Computed values

hexagonal BaNiO3 in P63mc, hexagonal, under uniaxial strain of -3% in the [11-20] direction by mBEEF => calculated smallest direct gap 1.904 eV
tetragonal AcZn2PN4 in I-42m, tetragonal, +0.75% (100) biaxial strain by r²SCAN+rVV10 => volume 12 Å³/atom
cubic BaSrZnAg in F-43m, cubic by DFT-PBEsol => density of states within about 0.2 eV of the Fermi level 0.828 states/eV per atom, mean Fermi velocity 4.385 10⁵ m/s, shear modulus (Hill average) 15.59 GPa, Young's modulus (Hill average) 39.50 GPa, elastic constant C11 44.68 GPa, elastic constant C12 20.03 GPa
Sn5GeSi3C3 in Cm by MACE-MPA-0 (machine-learned potential) => volume 21 Å³/atom
monoclinic In2BiSbS2 in Cm, monoclinic, under uniaxial strain of -1% in the [010] direction by r²SCAN+D3(BJ) => volume 30 Å³/atom
LiNbO3-type ZnTiO3, +3% (0001) biaxial strain by DFT-PBEsol => lowest optical phonon at the zone centre (negative if imaginary) 110.3 cm⁻¹, mean electronic relative permittivity 6.241, long-wavelength refractive index (mean over directions) 2.498, birefringence (extraordinary less ordinary index) -0.232
M-type LuTaO4 by optPBE-vdW => volume 12 Å³/atom; vs observed: LuTaO4 (P2/c): volume = 11.92 Å³/atom (diffraction)
cubic LiYPdPb in F-43m, cubic by DFT-PBEsol => elastic constant C44 60.84 GPa, Poisson's ratio (Hill average) 0.276, longitudinal speed of sound in a polycrystal 4.006 km/s, transverse speed of sound in a polycrystal 2.229 km/s, elastic Debye temperature 276.5 K
IrRhPt10 in C2/m by DFT (r2SCAN) => volume 15 Å³/atom
orthorhombic BaGa2S2Se2 in Cccm, orthorhombic by DFT (r2SCAN) (remark: without LO-TO splitting) => top optical phonon 373 cm-1
tetragonal MgSnBi2 in I-42d, tetragonal by DFT-PBEsol (remark: without LO-TO splitting) => top optical phonon 229 cm-1
Ag2CdSiTe4 in I-42m by DFT (r2SCAN) => lattice constant a 6.307 Å, lattice constant c 12.70 Å, density 5.698 g/cm³, mean distance to the nearest neighbour 2.642 Å